We ran DFT (PBEsol) on AsAuC2Mn4 (space group P-6m2) and found that its elastic constant C13 is 156.1 GPa, its elastic constant C33 is 310.4 GPa, its elastic constant C44 is 91.06 GPa, its largest spin moment on one atom is 2.148 μB, its Poisson's ratio (Hill average) is 0.310 and its longitudinal speed of sound in a polycrystal is 5.802 km/s.

When Cd(Zn) (site 1 of 2) in ordered Mg0.25Zn0.75Te (space group Amm2) (doped with 5.56% cadmium) is calculated with HSE12s, the calculated widest gap near the Fermi level is 2.264 eV and the calculated gap between filled and empty levels is 2.264 eV. In experiments on undoped Mg0.25Zn0.75Te (alloy, F-43m), the band gap is 2.4 eV (UV-vis-NIR transmittance).

When neutral V(Mo) in MoO4Zr (space group Cmmm) (24 atoms per supercell) is calculated with DFT (r2SCAN), the density of states within about 0.4 eV of the Fermi level is 0.141 states/eV per atom, the spin polarisation near the Fermi level is 64.39 %, the net spin moment of the cell is 2 μB and the largest spin moment on one atom is 1.175 μB.

When HgSSeTeZn2 (space group Cm) is calculated with MACE-MPA-0 (machine-learned potential), the bulk modulus is 42 GPa.

When Bi(Po) in Br6Cs2Po (space group Fm-3m) (1 out of 4) is calculated with r2SCAN+rVV10, the calculated widest gap near the Fermi level is 2.252 eV and the calculated gap between filled and empty levels is 0.000 eV.

When Al4As5Ga3P2 (space group R3m) is calculated with TASK, the calculated widest gap near the Fermi level is 1.938 eV and the calculated gap between filled and empty levels is 1.938 eV.

We ran r2SCAN+SOC on neutral Si(Ge) (site 5 of 7) in ordered Ge0.875Si0.125 (space group P21/m) (64-atom simulation cell, Ge-rich chemical potentials) (remark: doubtful: it includes the strain energy of another functional's geometry) and found that its defect formation energy is -0.15 eV.

We ran DFT (r2SCAN) on the (11-20) barium nitride hydride surface (space group P-3m1) (9.6 Å slab) and found that its calculated band gap is 0.84 eV.

When neutral Ta(Al) in AlTaY (space group P4/nmm) (24 atoms per supercell, pure elements as reference) is calculated with hybrid DFT (HSE06) (remark: doubtful: it includes the strain energy of another functional's geometry), the defect formation energy is 2.46 eV.

When the (010) surface of Mg2CdSe3 (space group Cc) (19.0 Å film) is calculated with hybrid DFT (HSE06), the ionization energy is 6.73 eV.

When a slab cut parallel to the (100) plane of AlGa3Zr3 (with a thickness of about 10 Å, orientation given in the ordered crystal's own axes) is calculated with hybrid DFT (HSE06), the calculated band gap is 0.00 eV.

When neutral V(P) (site 2 of 3) in Al8As4P3Sb (space group Pm) (64 atoms per supercell, pure elements as reference) is calculated with DFT-LDA (remark: doubtful: it includes the strain energy of another functional's geometry), the defect formation energy is 3.74 eV.

When Cr9Mo2W2 (space group R3m) is calculated with r2SCAN+rVV10, the calculated band gap is 0.00 eV.

When Pt substituting for Pd in SrMgPdSi2 (space group I-4m2) (1 in 5) is calculated with r2SCAN+rVV10, the substitution energy is -0.49 eV.

When a neutral La vacancy (next to 4 Bi and 8 La) in La6AlBi (space group P4/mmm) (32-atom cell) is calculated with DFT (r2SCAN), the mean outward shift of the defect site's first shell of neighbours is -0.081 Å and the largest shift of a host atom is 0.141 Å.

We ran r2SCAN+rVV10 on Cl(S) (site 1 of 3) in AlCrLa3S7 (space group P63) (1 out of 14) and found that its substitution energy is 0.47 eV.

When F(O) (next to 2 Ir and 1 Ru) in IrO4Ru (space group Cmmm) (1 out of 16) is calculated with PBEsol+DMFT, the largest lasting moment of a d shell in the paramagnet is 0.480 μB and the largest instantaneous moment of a d shell is 1.523 μB.

When neutral In(i) in Al2Ga3InP6 (space group C2) (36 atoms per supercell, pure elements as reference) is calculated with r2SCAN+D3(BJ)-ATM (remark: doubtful: it includes the strain energy of another functional's geometry), the defect formation energy is 4.27 eV.

We ran optPBE-vdW on the (001) foordite tin niobate surface (11.1 Å slab) and found that its electron affinity is 4.51 eV.

We ran DFT (PBEsol) on AlCuSSe (space group Cc) and found that its hole mass (harmonic mean over directions) is 0.450 m_e, its shear modulus (Hill average) is 32.78 GPa, its Young's modulus (Hill average) is 86.74 GPa, its Poisson's ratio (Hill average) is 0.323 and its longitudinal speed of sound in a polycrystal is 5.418 km/s.

We ran HISS on Te(B) in zincblende boron phosphide (space group F-43m) (1 out of 27) (remark: doubtful) and found that its calculated widest gap near the Fermi level is 1.100 eV, its net spin moment of the cell is 0.250 μB and its largest spin moment on one atom is 0.025 μB. As measured, undoped BP (F-43m) has a band gap of 2.0 eV (300 K).

We ran hybrid DFT (HSE06) on neutral V(S) (site 2 of 2) in AsGeLa4S2 (space group P2/m) (32 atoms per supercell, pure elements as reference) (remark: doubtful: it includes the strain energy of another functional's geometry) and found that its defect formation energy is 4.95 eV.

When neutral V(Li) in ordered K0.5Li0.5Br (space group Cmcm) (32 atoms per supercell) is calculated with rev-vdW-DF2 (remark: doubtful), the net spin moment of the cell is 0.499 μB and the largest spin moment on one atom is 0.099 μB.

When the (10-10) Al2As3Ga surface (space group P63mc) (6.9 Å slab) is calculated with DFT-LDA, the ionization energy is 5.45 eV.